First-principles data

orthorhombic Sb$_{2}$Se$_{3}$, under biaxial strain of -2% in the (100) plane
functional: r²SCAN+D3(BJ)
volume: 27.2 Å³/atom
experiment: unstrained Sb2Se3 (Pnma): volume 26.92 Å³/atom (diffraction)

Ga3AlAs3Sb in R3m, +3.6% shear strain between [0001] and [1-100]
functional: PET-OMat-S+D3(BJ) (machine-learned potential)
E(ε) − E(0): 3.161 meV per atom
shearing stress (τ): 1.163 GPa

tetragonal C$_{3}$N$_{3}$TaTi$_{5}$ in P4mm
functional: r²SCAN
volume: 10.0 Å³/atom

tetragonal Ca$_{2}$SiTe$_{4}$ in I$\bar{4}$2m
functional: PBEsol+SOC
remark: doubtful: it includes the strain energy of another functional's geometry
ΔE$_{f}$: -0.72 eV/atom

monoclinic Cu$_{3}$Sn$_{4}$ in C2/m, constrained to the Au$_{3}$Sn$_{4}$ lattice
functional: HSE
wavenumber of the lowest-lying optical phonon at the Brillouin zone centre (negative if imaginary): 39.01 cm^-1

trigonal Mn$_{3}$Se$_{8}$V in P$\bar{3}$m1
functional: rVV10
bulk modulus: 39 GPa

orthorhombic IO$_{2}$PbSb in Cmcm
functional: r²SCAN
static relative permittivity: 29.1

rhombohedral CSnZr$_{2}$ in R$\bar{3}$m
functional: GGA-PBEsol
wavenumber of the lowest-lying optical phonon at the Brillouin zone centre (negative if imaginary): 90.03 cm^-1
phonon contribution to the basal-plane electrical resistivity at room temperature: 20.81 μΩ-cm
phonon resistivity ρ$_{ph}$ parallel to c at room temperature: 53.88 μΩ-cm
electron-phonon coupling strength λ: 0.526
electronic MFP λ$_{e}$ (T = 300 K): 5.525 nm

In2SbGaAlAs5 in Cm, +1.5% uniaxial strain along [001]
functional: SevenNet-0 (machine-learned potential)
volume: 27.8 Å³/atom

cubic CuIrMgSc in F$\bar{4}$3m
functional: GGA-PBEsol
volume: 15.6 Å³/atom

Sc2CF2 in R-3m, +2.25% biaxial strain in the (0001) plane
functional: vdW-DF2
wavenumber of the lowest-lying optical phonon at the Brillouin zone centre (negative if imaginary): 154.2 cm^-1

Be2Hg4TeSe5 in Cm, -4.5% biaxial strain in the (001) plane
functional: PET-OMAD-S+D3(BJ) (machine-learned potential)
volume: 22.7 Å³/atom

trigonal HfS$_{2}$Se$_{4}$Zr$_{2}$ in P3m1, under biaxial strain of +1.5% in the (0001) plane
functional: rVV10
wavenumber of the lowest-lying optical phonon at the Brillouin zone centre (negative if imaginary): 20.15 cm^-1

cubic GeNbRh in F$\bar{4}$3m, under uniaxial strain of +0.5% in the [110] direction
functional: revM11
computed direct band gap: 6.338 eV

Rb3ClBr2 in P-3m1
functional: vdW-DF3-opt2
volume: 38.4 Å³/atom

Ba4BiAsO8 in Cmmm, -0.75% uniaxial strain along [100]
functional: r²SCAN
remark: without LO-TO splitting
highest-frequency Γ mode without LO–TO splitting: 674 cm^-1

monoclinic Au$_{4}$H$_{4}$S$_{3}$Se in Cm
functional: rev-vdW-DF2
remark: doubtful: it includes the strain energy of another functional's geometry
ΔH$_{mix}$ relative to AuHS (Aem2) and AuHSe (Aem2): 4.409 meV per atom

trigonal CGe$_{4}$Si in P3m1
functional: r²SCAN
remark: without LO-TO splitting
highest-frequency Γ mode without LO–TO splitting: 646 cm^-1

tetragonal HfS in I4$_{1}$md
functional: r²SCAN
wavenumber of the lowest-lying optical phonon at the Brillouin zone centre (negative if imaginary): 124.8 cm^-1

trigonal AlInO$_{6}$W in P312
functional: r²SCAN
static relative permittivity: 28.0

monoclinic AlGaSeTe$_{2}$ in Cc
functional: HSE
ΔE$_{f}$: -0.61 eV/atom

monoclinic Se$_{2}$Si in P2$_{1}$/c
functional: r²SCAN+D3(BJ)
volume: 26.6 Å³/atom
experiment: Se2Si (Ibam): volume 28.25 Å³/atom (diffraction)

CaCuGa2Ge in I4mm
functional: HSE
remark: doubtful: the k-mesh, or the interpolation on it, may be too coarse
N(E) within ~0.2 eV of E$_{F}$: 0.173 states/eV per atom

L12 GeMn$_{3}$
functional: WC
N(E) within ~0.2 eV of E$_{F}$: 1.187 states/eV per atom
avg. Fermi velocity v$_{F}$: 1.362 10⁵ m/s
spin polarization near E$_{F}$: -52.77 %
max. atomic spin moment m$_{s}$: 2.331 μB
experiment: ordered moment 0.87 μB (powder, for Mn, saturation magnetisation per Mn)

hexagonal CsLa$_{2}$NaO$_{4}$ in P$\bar{6}$m2
functional: r²SCAN
electron band mass: 0.66 mₑ

orthorhombic Mg$_{2}$O$_{4}$Ti in Imma
functional: optB86b-vdW
computed bandgap energy: 3.53 eV

rhombohedral LuS$_{2}$Tl in R$\bar{3}$m
functional: GGA-PBEsol
remark: without LO-TO splitting
highest-frequency Γ mode without LO–TO splitting: 277 cm^-1

tetragonal InPt$_{2}$Sc in P4/mmm
functional: HSE
ΔE$_{f}$: -1.07 eV/atom

monoclinic AsBi$_{3}$S$_{2}$Se$_{4}$ in Cm
functional: rVV10
Hill shear modulus: 20.76 GPa
VRH-averaged elastic modulus E: 52.22 GPa
Poisson's ratio (Voigt–Reuss–Hill average): 0.258

tetragonal AgCuSiTe$_{4}$Zn in I$\bar{4}$
functional: LDA
ΔE$_{f}$: -0.11 eV/atom

PtSeTe in P3m1
functional: r²SCAN+rVV10
remark: without LO-TO splitting
highest-frequency Γ mode without LO–TO splitting: 194 cm^-1

Ca6Pb2NF in Fm-3m, no. 225
functional: mBJ
reciprocal of the direction-averaged inverse hole effective mass: 0.112 mₑ